First-principles data

Experiment gives MoSe2 (P63/mmc) an electron mass of 0.8 m_e (monolayer).
Task: estimate the DFT-LDA result for 3R-MoSe2 (+1% [0001] uniaxial strain).
Answer: CBM effective mass 0.57 m_0

Q: What does PET-OMat-S (machine-learned potential) give for WRu6Al5 (space group Cmmm, orthorhombic)?
A: The minimum optical phonon frequency ω_min at the Γ point (imaginary modes negative) is 105.8 1/cm.

Experiment gives CuBr (F-43m) at ambient pressure a hole mass of 1.4 m_e (from emission band temperature shift, exciton-electron collision emission).
Task: estimate the DFT (PBEsol) result for CuBr (space group P63mc, hexagonal) (P = 3 GPa).
Answer: harmonic mean of the directional hole effective masses 0.451 m_0

In experiments on PbSnO3 (Fd-3m) at ambient pressure, the band gap is 2.8 eV (powder, UV-vis diffuse reflectance).
Task: estimate the r2SCAN meta-GGA result for PbSnO3 (space group R-3) (at 6 GPa).
Answer: computed bandgap energy 3.0 eV

Q: What does BEEF-vdW give for MnNi5Fe2 (space group I4/mmm, tetragonal)?
A: The average DOS within approximately ±0.2 eV of the Fermi level is 0.700 states/eV per atom, the DOS spin polarization near E_F is -31.67 % and the largest single-site spin moment (m_max) is 3.258 μ_B.

Task: estimate the PBEsol+DMFT result for Ni ((110)-plane biaxial strain: +0.5%).
Answer: largest screened d-shell local moment in the paramagnetic phase 0.313 μ_B, maximum instantaneous local moment of a d shell 1.039 μ_B and quasiparticle mass enhancement factor m*/m_b 2.228

Task: estimate the r2SCAN meta-GGA result for RuNi5 (space group Amm2, orthorhombic).
Answer: average DOS within approximately ±0.2 eV of the Fermi level 1.231 states/eV per atom, DOS spin polarization near E_F -57.89 % and largest single-site spin moment (m_max) 1.084 μ_B

Q: What does mBJ give for Sn3HfO8 (space group C222)?
A: The computed direct band gap is 4.237 eV.

Task: estimate the r2SCAN meta-GGA result for K2TeI6 (space group I4/m, tetragonal) (lattice fixed to that of K2TeAt6).
Answer: CBM effective mass 0.66 m_0

Task: estimate the DFT (PBEsol) result for Rb4K8SbAsBi2 (space group Imm2, orthorhombic) (P = 1 GPa).
Answer: d_max from As to its first coordination shell 3.440 Å and (V − V_0)/V_0 -7.245 %

Q: What does PET-OMAD-S (machine-learned potential) give for ScBN2 (space group R3m, rhombohedral)?
A: The cell volume per atom is 10 A^3/atom.

Experimentally, As2Te3 (monoclinic, C2/m) has a band gap of 1.0 eV (0 K).
Task: estimate the HSE06+D3 result for β-As2Te3 (space group R-3m).
Answer: computed direct band gap 0.417 eV

Task: estimate the DFT (PBEsol) result for Hg5Se4Te (space group P3m1, trigonal) (-1.5% [0001] uniaxial strain).
Answer: cell volume per atom 30 A^3/atom

Q: What does SevenNet-0 (machine-learned potential) give for MgScAlTe4 (space group I-4, tetragonal) (+0.5% [110] uniaxial strain)?
A: The total energy per atom referenced to zero strain is 0.088 meV atom⁻¹ and the longitudinal stress in uniaxial tension (+) or compression (−) is 0.158 GPa.

Task: estimate the r2SCAN meta-GGA result for FeV2Si2 (space group P4/mbm, tetragonal).
Answer: magnetization M 0.6 μ_B/atom

As measured, unstrained UAl2 (Fd-3m) has a band gap of 0 eV (a metal, no gap).
Q: What does HISS give for C15 UAl2 (+3% [001] uniaxial strain)?
A: The computed bandgap energy is 0.0 eV.

Q: What does PET-OMat-S (machine-learned potential) give for ferroelectric perovskite CdTiO3 (space group Pna21, orthorhombic) ((010)-plane biaxial strain: -0.75%)?
A: The total energy per atom referenced to zero strain is 0.966 meV atom⁻¹ and the ⟨σ_∥⟩ (tension positive) is -1.786 GPa.

Task: estimate the PBEsol+DMFT result for Mg3CoO4 (space group Cmmm, orthorhombic).
Answer: largest screened d-shell local moment in the paramagnetic phase 2.875 μ_B and maximum instantaneous local moment of a d shell 2.897 μ_B

Task: estimate the SCAN result for NaLaSn2O6 (space group P4/mmm) (remark: doubtful).
Answer: harmonic mean of the directional hole effective masses 2.026 m_0

Q: What does HSE06 hybrid DFT give for CsTaAs2O8 (space group C2/m, monoclinic) ((010)-plane biaxial strain: -1%)?
A: The computed direct band gap is 5.008 eV, the total energy per atom referenced to zero strain is 0.760 meV atom⁻¹ and the ⟨σ_∥⟩ (tension positive) is -0.415 GPa.

Experimentally, VPt2 (Immm) has a volume of 14.39 Å³/atom (diffraction).
Task: estimate the MACE-MPA-0 (machine-learned potential) result for VPt2 (space group I41/amd, tetragonal).
Answer: cell volume per atom 15 A^3/atom

As measured, CuAlSe2 (I-42d) has a volume of 21.54 Å³/atom (diffraction).
Task: estimate the r2SCAN meta-GGA result for CuAlSe2 (space group R3m, rhombohedral).
Answer: cell volume per atom 22 A^3/atom

Q: What does OFR2 give for Pd7In (space group I4/mmm, tetragonal) (P = 7.5 GPa)?
A: The average DOS within approximately ±0.2 eV of the Fermi level is 1.185 states/eV per atom.

Task: estimate the r2SCAN+D3(BJ) result for C10H18Br2N4S2Sn (space group P-1) (+2.4% uniaxial strain along [010]) (remark: doubtful: the cells may differ in a second way, such as a distortion that only some of them made, so their differences needn't come from the stated change).
Answer: harmonic mean of the directional hole effective masses 3.964 m_0 and total energy per atom referenced to zero strain -0.582 meV atom⁻¹